Computed values

Formula  Space group  Case  lab value  Method  Result
Cd3 Hg2 Se2 Te3  Cm  neutral cadmium vacancy (next to 1 Se and 3 Te), 30-atom simulation cell  -  HSE06  calculated widest gap near the Fermi level 0.759 eV; calculated gap between filled and empty levels 0.000 eV
Ca1 I2  -  iodine-site selenium in a sheet, substituted fraction x = 1/24  -  HSE06  calculated widest gap near the Fermi level 3.202 eV; calculated gap between filled and empty levels 1.758 eV; net spin moment of the cell 1 μB; largest spin moment on one atom 0.688 μB
cinnabar-type CdTe  -  cadmium-site scandium, substituted fraction x = 1/12  undoped CdTe (sphalerite, F-43m): band gap 1.5 eV (at Γ)  HSE06  calculated widest gap near the Fermi level 1.206 eV
geikielite (MgTiO3)  R-3  Si substituting for Mg, 1 in 8  undoped MgTiO3 (R-3): band gap 3.7 eV (298 K)  PBEsol  calculated widest gap near the Fermi level 3.310 eV; calculated gap between filled and empty levels 0.000 eV
Al2 In3 N3 P2  Cm  neutral indium vacancy (site 3 of 3), 30-atom simulation cell  -  HSE06  calculated widest gap near the Fermi level 0.574 eV; calculated gap between filled and empty levels 0.574 eV; net spin moment of the cell 1 μB; largest spin moment on one atom 0.549 μB
HfSnGe2O8  C2/m  neutral O vacancy (next to 1 Ge, 1 Hf and 1 Sn), 36-atom cell  -  HSE06  calculated widest gap near the Fermi level 2.867 eV; calculated gap between filled and empty levels 2.867 eV
MgZn5Se4Te2  P31m  Sb substituting for Se (site 1 of 2), 1 in 12  -  HSE06  calculated widest gap near the Fermi level 2.084 eV; calculated gap between filled and empty levels 0.000 eV
Pt1 S8 Sn2 Ti1  P-3m1  -  -  HSE06+D3(BJ)  calculated widest gap near the Fermi level 1.131 eV; calculated gap between filled and empty levels 1.131 eV
LuSBr  Pmmn  -  -  DD-r2SCANH  calculated widest gap near the Fermi level 4.642 eV; calculated gap between filled and empty levels 4.642 eV
LaTaO4  Cmc21  Au substituting for Ta, 1 in 4  -  HSE06  calculated widest gap near the Fermi level 2.955 eV; calculated gap between filled and empty levels 2.955 eV
Sc2 Se3  Fddd  -  band gap 2.13 eV  HSEsol  calculated widest gap near the Fermi level 1.392 eV; calculated gap between filled and empty levels 1.392 eV
alpha-Si3N4  -  silicon-site tellurium (site 2 of 2), substituted fraction x = 1/12  undoped Si3N4 (P31c): optical gap 5.6 eV (powder, diffuse reflectance edge)  DSH  calculated widest gap near the Fermi level 4.013 eV; calculated gap between filled and empty levels 4.013 eV